Computed values

As measured, ZnSe0.5Te0.5 (alloy, F-43m) has a band gap of 2.3 eV.
Q: What does HSE06@PBE give for Zn2SeTe in Pmn21?
A: The theoretical band gap is 1.74 eV.

In the lab, bulk Ge2SSe (alloy, Pnma) shows a band gap of 1.28 eV (optical absorption).
Q: What does HSE06@PBE give for a sheet of Ge2SSe in P21/m (1 layer)?
A: The theoretical band gap is 1.87 eV.

In experiments on MgGeN2 (Pna21), the band gap is 4.28 eV (film, optical transmittance).
Q: What does HSE06@PBE give for a (11-20)-oriented MgGeN2 surface in P3m1, #156 (t_film = 9.6 Å)?
A: The theoretical band gap is 2.07 eV.

Q: What does PBEsol give for a (11-20) film of CaMgSi (thickness: approx. 9 Å, indexing: ordered cell, substitution: Cd for outermost Mg)?
A: The theoretical band gap is 0.00 eV.

Measurements on SiC (phase not stated) find a band gap of 2.99 eV (indirect).
Task: estimate the GLLB-SC result for SiC in P-6m2, #187.
Answer: theoretical band gap 1.15 eV

In experiments on bulk CuGa0.5Al0.5O2 (alloy, R-3m), the band gap is 2.84 eV (optical absorption).
Q: What does HSE06 give for a (11-20)-oriented ordered CuGa0.5Al0.5O2 surface in P-3m1, #164 (t_film = 7.3 Å)?
A: The theoretical band gap is 2.37 eV.

Task: estimate the PBE0@PBE result for KLiZnS2 in I-4m2, #119.
Answer: theoretical band gap 4.44 eV

Task: estimate the PBE0@PBE result for the (11-20) surface of ZnSiN2 in P3m1 (4.6 Å film).
Answer: theoretical band gap 3.24 eV